Simulation summary

C4H8I4Sn in P-421c, +0.5% biaxial strain in the (110) plane; LDA; cell volume per atom 17.2 Å^3/atom; vs experimental value: unstrained C4H8I4Sn (P-421c): volume 19.25 Å³/atom (298 K, diffraction)